Computed values

BiCaK [P4/nmm, tetragonal]; DFT-PBEsol (remark: without LO-TO splitting); highest-frequency Γ mode without LO–TO splitting 190 cm-1
C<sub>6</sub>H<sub>10</sub>N<sub>2</sub>O<sub>4</sub> [Ibam, orthorhombic]; rVV10 (remark: without LO-TO splitting); highest-frequency Γ mode without LO–TO splitting 3119 cm-1
Co<sub>4</sub>Fe<sub>3</sub>Ge [P4/mmm, tetragonal]; PET-OMat-S (machine-learned potential) (remark: without LO-TO splitting); highest-frequency Γ mode without LO–TO splitting 284 cm-1
MgPb3Se2Te2 [Cmm2]; PET-MAD-S 1.6 (machine-learned potential) (remark: without LO-TO splitting); highest-frequency Γ mode without LO–TO splitting 251 cm-1
Hg<sub>6</sub>S<sub>5</sub>Te [R3, rhombohedral]; Stillinger-Weber (force field) (remark: without LO-TO splitting); highest-frequency Γ mode without LO–TO splitting 345 cm-1
C<sub>3</sub>H<sub>6</sub>N<sub>2</sub>S [P2<sub>1</sub>/c, monoclinic]; PET-OMAD-S+D3(BJ) (machine-learned potential) (remark: doubtful: the cells may differ in a second way, such as a distortion that only some of them made, so their differences needn't come from the stated change; without LO-TO splitting); highest-frequency Γ mode without LO–TO splitting 3365 cm-1
VRbP<sub>2</sub>O<sub>8</sub> [C2/m, monoclinic]; DFT-PBEsol (remark: without LO-TO splitting); highest-frequency Γ mode without LO–TO splitting 1195 cm-1
Zn<sub>2</sub>Mn [P4/mmm, tetragonal]; DFT-PBEsol (remark: not the ground state; without LO-TO splitting); highest-frequency Γ mode without LO–TO splitting 293 cm-1
C6N6O3 [P21/c], at 6 GPa; r²SCAN+D3(BJ) (remark: without LO-TO splitting); highest-frequency Γ mode without LO–TO splitting 2354 cm-1
Mg<sub>4</sub>Ca<sub>3</sub>Sr [P4/mmm, tetragonal]; hybrid DFT (HSE06) (remark: without LO-TO splitting); highest-frequency Γ mode without LO–TO splitting 194 cm-1
W<sub>2</sub>La<sub>2</sub>C<sub>3</sub> [C2/m, monoclinic]; PET-OMat-S (machine-learned potential) (remark: without LO-TO splitting); highest-frequency Γ mode without LO–TO splitting 697 cm-1
InHf<sub>8</sub> [I4/mmm, tetragonal]; MACE-MPA-0 (machine-learned potential) (remark: without LO-TO splitting); highest-frequency Γ mode without LO–TO splitting 125 cm-1
C<sub>5</sub>H<sub>10</sub>N<sub>2</sub>O<sub>6</sub> [P2<sub>1</sub>, monoclinic], at p = 4 GPa; CHGNet 0.3.0+D3(BJ) (machine-learned potential) (remark: doubtful: it relaxed to a cell whose proportions differ from the given one's by over 8%; without LO-TO splitting); highest-frequency Γ mode without LO–TO splitting 3460 cm-1
BaSrScFeO6 [F-43m]; SevenNet-0 (machine-learned potential) (remark: not the ground state; without LO-TO splitting); highest-frequency Γ mode without LO–TO splitting 676 cm-1
AlGaPSb [P3m1, trigonal], under +2.25% shear between [0001] and [11-20]; PET-MAD-S 1.6 (machine-learned potential) (remark: without LO-TO splitting); highest-frequency Γ mode without LO–TO splitting 414 cm-1
Au6BBi2 [Fm-3m]; PET-OMat-S (machine-learned potential) (remark: without LO-TO splitting); highest-frequency Γ mode without LO–TO splitting 373 cm-1
PbCoRhTi [F-43m, cubic]; SevenNet-0 (machine-learned potential) (remark: not the ground state; without LO-TO splitting); highest-frequency Γ mode without LO–TO splitting 158 cm-1
SnZnIn<sub>2</sub>Se<sub>4</sub> [I-42m, tetragonal]; DFT-PBEsol (remark: without LO-TO splitting); highest-frequency Γ mode without LO–TO splitting 241 cm-1
Cu<sub>5</sub>Ag [P2/m, monoclinic]; DFT-PBEsol (remark: without LO-TO splitting); highest-frequency Γ mode without LO–TO splitting 261 cm-1
InGeSb [R3m]; hybrid DFT (HSE06) (remark: without LO-TO splitting); highest-frequency Γ mode without LO–TO splitting 193 cm-1
MgWN2 [P63/mmc]; hybrid DFT (HSE06) (remark: without LO-TO splitting); highest-frequency Γ mode without LO–TO splitting 828 cm-1
Zn<sub>7</sub>HgS<sub>6</sub>Se<sub>2</sub> [P3m1, trigonal]; Stillinger-Weber (force field) (remark: without LO-TO splitting); highest-frequency Γ mode without LO–TO splitting 462 cm-1
Cu<sub>4</sub>Ni<sub>3</sub>Mo [P-4m2, tetragonal]; DFT-PBEsol (remark: without LO-TO splitting); highest-frequency Γ mode without LO–TO splitting 276 cm-1
PdCo<sub>3</sub> [Pmmn, orthorhombic]; EAM (force field) (remark: without LO-TO splitting); highest-frequency Γ mode without LO–TO splitting 288 cm-1
GaLu<sub>4</sub>In<sub>3</sub> [P4/mmm, tetragonal]; PET-OMAD-S (machine-learned potential) (remark: without LO-TO splitting); highest-frequency Γ mode without LO–TO splitting 157 cm-1
BiIn<sub>2</sub>Se [P4/mmm, tetragonal]; hybrid DFT (HSE06) (remark: without LO-TO splitting); highest-frequency Γ mode without LO–TO splitting 141 cm-1
C<sub>34</sub>H<sub>42</sub>N<sub>6</sub>NiS<sub>4</sub> [P-1, triclinic]; rVV10 (remark: doubtful: the cell isn't fully relaxed; without LO-TO splitting); highest-frequency Γ mode without LO–TO splitting 3155 cm-1
C<sub>4</sub>H<sub>8</sub>N<sub>2</sub>OS [P2<sub>1</sub>/c, monoclinic], at p = 4 GPa; HSE06+D3(BJ) (remark: doubtful: the cell may not be fully relaxed; without LO-TO splitting); highest-frequency Γ mode without LO–TO splitting 3595 cm-1
lonsdaleite Si; DFT (r2SCAN) (remark: without LO-TO splitting); highest-frequency Γ mode without LO–TO splitting 514 cm-1; vs observed: highest zone-centre phonon 516 cm⁻¹ (4-layer polytype, powder, Raman at room temperature)
C<sub>3</sub>H<sub>20</sub>N<sub>4</sub>S<sub>10</sub> [Fmm2, orthorhombic]; MACE-MPA-0+D3(BJ) (machine-learned potential) (remark: without LO-TO splitting); highest-frequency Γ mode without LO–TO splitting 3142 cm-1
In<sub>5</sub>AuLa [P4/mmm, tetragonal]; DFT-PBEsol (remark: without LO-TO splitting); highest-frequency Γ mode without LO–TO splitting 154 cm-1
Al5P2AsSb2 [I-4m2]; DFT-PBEsol (remark: without LO-TO splitting); highest-frequency Γ mode without LO–TO splitting 413 cm-1